| compound | symmetry | system | theory | volume [Å³/atom] | experiment |
|---|---|---|---|---|---|
| In3GaSb2P2 | Cmm2, orthorhombic | at p = 3 GPa | PET-OMAD-S (machine-learned potential) | 26.9 | - |
| Si2GeO6 | C222 | -2.4% biaxial strain in the (001) plane | PET-OMAD-S (machine-learned potential) | 14.4 | - |
| RuO4 (ruthenium oxide) | C2/c, monoclinic | uniaxially strained by -1.6% along [001] | r²SCAN+D3(BJ) | 14.4 | - |
| YCo4B (yttrium cobalt boride) | P6/mmm, hexagonal | - | DFT-PBE | 12.3 | volume = 12.54 Å³/atom (diffraction) |
| wurtzite Si0.5Ge0.5 | - | - | DFT (r2SCAN) | 21.3 | - |
| PbZrO3 (lead zirconium oxide) | Amm2, orthorhombic | -3% equibiaxial strain in (001) | PET-OMat-S (machine-learned potential) | 14.5 | unstrained PbZrO3 (Amm2): volume = 14.36 Å³/atom (diffraction) |
| MgZn2O3 (magnesium zinc oxide) | P63mc, hexagonal | at p = 3 GPa | PET-OMat-S (machine-learned potential) | 12.1 | - |
| beta-tin-type InSb | - | +0.8% equibiaxial strain in (001) | PET-MAD-S 1.6 (machine-learned potential) | 27.8 | unstrained InSb (F-43m): volume = 33.85 Å³/atom (diffraction) |
| InGa3Al2N6 (indium gallium aluminum nitride) | Cm, monoclinic | -1% equibiaxial strain in (001) | DFT (r2SCAN) | 11.5 | - |
| BaMgSeTe | R3m, rhombohedral | - | DFT-PBEsol | 30.1 | - |
| Ba2ZrNbO6 (barium zirconium niobium oxide) | Fm-3m, cubic | - | DFT-PBE | 14.8 | - |
| FeNiTe2 (iron nickel telluride) | P-3m1, trigonal | - | DFT (LDA) | 17.1 | - |
| B2AsSb | P3m1, trigonal | -1.6% equibiaxial strain in (0001) | DFT-PBEsol | 15.3 | - |
| Ni3Zn3Ge2 (nickel zinc germanide) | Pm, monoclinic | +1.5% equibiaxial strain in (001) | PET-OMat-S (machine-learned potential) | 13.2 | - |
| SnGeSi2O8 | Pmmm | +0.5% uniaxial strain along [010] | revPBE+D3(BJ) | 9.4 | - |
| PbCaTiSnO6 | F-43m, cubic | - | DFT-PBE | 12.9 | - |
| LuGaO3 (lutetium gallium oxide) | P63/mmc, hexagonal | - | SevenNet-l3i5 (machine-learned potential) | 12.1 | - |
| L21 YbAu2In | - | - | SevenNet-l3i5 (machine-learned potential) | 21.6 | volume = 20.18 Å³/atom (diffraction) |
| LaThRu6B4 (lanthanum thorium ruthenium boride) | P6/mmm, hexagonal | - | DFT (r2SCAN) | 13.5 | - |
| YSc4GaN6 (yttrium scandium gallium nitride) | P4mm, tetragonal | - | PET-OMat-S (machine-learned potential) | 12.0 | - |
| VW2CN2 | Cm, monoclinic | -1.5% equibiaxial strain in (010) | DFT-PBEsol | 9.4 | - |
| MgAl2S4 | Fd-3m | - | DFT-PBEsol | 18.7 | MgAl2S4 (Pnma): volume = 19.10 Å³/atom (diffraction) |
| ordered InAs0.5P0.5 | P-4m2, tetragonal | - | DFT (r2SCAN) | 21.8 | - |
| ordered SnS1.75Se0.25 | R3m, rhombohedral | uniaxially strained by -2% along [0001] | PET-OMAD-S+D3(BJ) (machine-learned potential) | 21.8 | - |
| PtNiSi2 (platinum nickel silicide) | Pmn21, orthorhombic | -2.4% equibiaxial strain in (010) | PET-OMAD-S (machine-learned potential) | 13.2 | - |
| L12 Fe3Al | - | ferromagnetic (111) planes stacked antiferromagnetically | DFT-PBEsol | 11.4 | - |
| CaGaN | P4/nmm | -1.6% biaxial strain in the (001) plane | DFT-PBEsol | 15.2 | unstrained CaGaN (P4/nmm): volume = 16.05 Å³/atom (diffraction) |
| TaSiC2 | P3m1, trigonal | -0.5% equibiaxial strain in (0001) | PET-OMAD-S (machine-learned potential) | 12.1 | - |
| AuAg3In intermetallic | R3m, rhombohedral | +0.75% equibiaxial strain in (0001) | SevenNet-l3i5 (machine-learned potential) | 19.3 | - |
| Cd2SeTe | P3m1 | +1.5% biaxial strain in the (0001) plane | bond-order (force field) | 31.2 | - |
| Pt3SSe5 | R3, rhombohedral | +3% equibiaxial strain in (0001) | PBE+D3(BJ) | 19.8 | - |
| ScAlAs2 | P4/mmm | - | DFT-PBEsol | 19.3 | - |